Ga2SiSe (#122)
functional: HSE06 hybrid DFT
K0: 62 GPa

BiGdO3 (#8), neutral Gd vacancy defect (Vac_Gd), periodic cell with 30 atoms
functional: r2SCAN meta-GGA
calculated widest band gap in the vicinity of the Fermi level: 1.280 eV
calculated occupied-unoccupied gap: 0.522 eV
lab value: undoped BiGdO3 (fluorite-type cubic, Fm-3m): band gap = 2.25 eV (powder, UV-Vis diffuse reflectance)

Y2Pt2Sn (P4/mbm), (100) surface, 3.8 Å film
functional: r2SCAN+SOC
WF: 3.3 eV

In2Ga2N3As (R3m), neutral N vacancy (next to 1 Ga), 32-atom cell, from the pure elements
functional: HSE06 hybrid DFT
remark: doubtful: it includes the strain energy of another functional's geometry
formation energy: 1.7 eV

Ag5Cu2 (R-3m), Pd substituting for Ag (site 1 of 3), 1 in 20
functional: r2SCAN+D3(BJ)
substitution energy: -0.4 eV

NaK2Cs3P3H3 (#146)
functional: PET-MAD-S 1.6+D3(BJ) (machine-learned potential)
Hill-averaged shear modulus GH: 9.12 GPa
Hill-averaged Young's modulus: 22.60 GPa
maximum zone-centre vibrational frequency of the computational cell: 2189 cm^-1
ΔH_mix relative to CsNaPH (P3m1) and CsKPH (P3m1): -2.930 meV per atom
Voigt-Reuss-Hill Poisson ratio ν_VRH: 0.238
longitudinal sound velocity vl (polycrystalline): 3.026 km s⁻¹

Th2S2SeH2, Bi substituting for Se in a sheet, 1 in 4
functional: optB86b-vdW
calculated widest band gap in the vicinity of the Fermi level: 2.121 eV

PtAu5Cu6 (Immm), (001) surface, 5.9 Å film
functional: DFT (PBEsol)
WF: 5.0 eV

In12La3Mg (#123), neutral In vacancy defect (Vac_In) (site 4 of 5), relative to the pure elements, supercell of 32 atoms
functional: r2SCAN+D3(BJ)-ATM
formation energy: 1.5 eV

SnGeBi2Se5 (010) surface (#8), film thickness 5.8 Å
functional: rSCAN
electron affinity: 3.5 eV

GaAuTe2 (#72), 2D sheet, layer count 1
functional: SCAN
reciprocal of the direction-averaged inverse hole effective mass: 0.235 m₀

Ni2Co3 (#166)
functional: MACE-MPA-0 (machine-learned potential)
mean atomic volume: 11 A^3/atom

Sc3RhGaAl2Sn2 (Amm2)
functional: DFT (PBEsol)
K0: 94 GPa

GeS2 (Fdd2), (010) surface, 20.7 Å film
functional: optB88-vdW
IP: 6.4 eV

Sc2Ni6Si, (0001) film, about 11 Å thick (on the ordered crystal's own axes), with Pt for the outermost Ni
functional: DFT (PBEsol)
nearest-neighbor distance averaged over all atoms: 2.397 Å
height difference Δz between the highest and lowest atoms: 9.059 Å
distance from a substituent to the closest unsubstituted atom of the slab: 2.427 Å

BaCu2O2 (I41/amd), Na substituting for Ba, 1 in 6
functional: r2SCAN meta-GGA
calculated widest band gap in the vicinity of the Fermi level: 1.803 eV
calculated occupied-unoccupied gap: 0.000 eV

Al2In2NP3 (11-20) surface (#156), film thickness 7.7 Å
functional: r2SCAN+D4
IP: 5.6 eV

NbZr2Si2 (101) surface (#127), film thickness 11.4 Å
functional: r2SCAN meta-GGA
nearest-neighbor distance averaged over all atoms: 2.582 Å
film thickness measured between the outermost atomic centers: 10.60 Å
shortest interatomic distance d_min: 2.380 Å

WVGeSi3 (#38), substitutional Mo on the W site (Mo_W), substitution level 1/6
functional: r2SCAN+rVV10
substitution energy: -0.5 eV

Ni5MnPd2Pt4Fe4 (#10)
functional: DFT (PBEsol)
net magnetization: 1.3 Bohr magnetons per atom

Pd2AsTe (100) surface (#14), film thickness 8.1 Å
functional: HSE12s
DOS within ~0.2 eV of EF: 0.301 states/eV per atom

Ir8Hf (100) surface (#139), film thickness 8.2 Å
functional: HSE06 hybrid DFT
calculated band gap Eg: 0.0 eV

Zn2MgN2 (10-11) surface (#164), film thickness 12.8 Å
functional: PBEsol+U
IP: 4.1 eV

ScNbGe, (001) film, about 7 Å thick (on the ordered crystal's own axes), with Sb for the outermost Sc
functional: WC
remark: doubtful
DOS within ~0.2 eV of EF: 0.468 states/eV per atom